Al4CoLa (Pmma), under uniaxial strain of -2.4% in the [001] direction | CHGNet 0.3.0 (machine-learned potential) | average volume per atom: 18.2 Å^3/atom; vs experiment: unstrained Al4CoLa (Pmma): volume = 18.40 Å³/atom (diffraction)
GeSi3 (Cmcm), under uniaxial strain of +3% in the [001] direction | r2SCAN | average volume per atom: 21.1 Å^3/atom
Fe3Y (R-3m) | PBEsol | average volume per atom: 14.2 Å^3/atom
HfCo2Si (P4/mmm), +1% uniaxial strain along [110] | CHGNet 0.3.0 (machine-learned potential) (remark: doubtful: it relaxed to a cell whose proportions differ from the given one's by over 8%) | average volume per atom: 13.2 Å^3/atom
disilver sulfide (Cmcm), under uniaxial strain of -3% in the [100] direction | MACE-MPA-0+D3(BJ) (machine-learned potential) (remark: doubtful: it relaxed to a cell whose proportions differ from the given one's by over 8%) | average volume per atom: 19.1 Å^3/atom; vs experiment: unstrained Ag2S (P21/c): volume = 17.97 Å³/atom (diffraction)
Mn4La2Ba2O11 (Cmmm) | PBE+U | average volume per atom: 13.3 Å^3/atom
SnCuAg2 (P21/m), (010) biaxial strain, ε = -2.25% | PBEsol | average volume per atom: 16.5 Å^3/atom
Sr2OTe (R-3m) | LDA | average volume per atom: 24.3 Å^3/atom
GdLaRu4Si4 (Cmmm), +1% biaxial strain in the (010) plane | MACE-MPA-0 (machine-learned potential) | average volume per atom: 17.7 Å^3/atom
InYSc4N6 (C2/m) | PET-MAD-S 1.6 (machine-learned potential) | average volume per atom: 12.1 Å^3/atom
lithium bismuthate (R-3c) | WC | average volume per atom: 12.5 Å^3/atom
bcc vanadium metal, under 5 GPa pressure | PET-MAD-S 1.6 (machine-learned potential) | average volume per atom: 12.9 Å^3/atom; vs experiment: V (Im-3m) at ambient pressure: volume = 13.78 Å³/atom (diffraction)
Zn3Cd3S5Se (Cm) | PBEsol | average volume per atom: 22.3 Å^3/atom
lead zirconate titanate 50/50 (Pmm2), under 10 GPa pressure | r2SCAN | average volume per atom: 12.9 Å^3/atom
Sc3InN4 (C2/m), C2/m order with 46% unlike pairs | r2SCAN | average volume per atom: 11.7 Å^3/atom
Sn4CuAg11 (Fmm2), (010) biaxial strain, ε = -1.5% | PBE | average volume per atom: 18.8 Å^3/atom